L12 Ni₃Ge, uniaxial strain ε = -0.8% along [111] / r2SCAN+rVV10 / volume: 11 Å³ per atom
Sc₂TiSnN (space group P4/mmm) / DFT (PBEsol) / volume: 16 Å³ per atom
BaSrAuGa (space group R3m) / DFT-LDA / volume: 35 Å³ per atom
Ir₂PdZn₄ (space group I4/mmm) / optB86b-vdW / volume: 15 Å³ per atom
CuO (space group Fm-3m) / rVV10 / volume: 10 Å³ per atom [lab value: CuO (C2/c): volume = 10.13 Å³/atom (diffraction)]
Na₂AuBi (space group Cmcm) / BEEF-vdW / volume: 28 Å³ per atom
ScHfZr₃ (space group Cm), biaxially strained by +2.4% in the (001) plane / vdW-DF2 / volume: 25 Å³ per atom
Ga₂AlN₂P (space group Imm2) / MACE-MPA-0 (machine-learned potential) / volume: 14 Å³ per atom
marcasite-type ruthenium ditelluride (space group Pnnm) / WC / volume: 22 Å³ per atom [lab value: volume = 22.66 Å³/atom (diffraction)]
AuCl (gold monochloride) (space group I4₁/amd), biaxially strained by +1.5% in the (001) plane / r2SCAN meta-GGA / volume: 26 Å³ per atom
MgTaIr2 (space group P4/mmm) / OFR2 / volume: 15 Å³ per atom
TaPtGa (space group F4̄3m) / SCAN / volume: 18 Å³ per atom
Si₅C (space group P3m1) / GFN1-xTB (tight binding) / volume: 18 Å³ per atom
ordered In₀.₅Ga₀.₅As₀.₇₅Sb₀.₂₅ (space group P3m1), at p = 1.5 GPa / GFN1-xTB (tight binding) / volume: 26 Å³ per atom
Y₄SbS₃ (space group I4/mmm) / optB88-vdW / volume: 24 Å³ per atom
Cu₃VS₃Se (space group R3m) / HSE06 hybrid DFT / volume: 21 Å³ per atom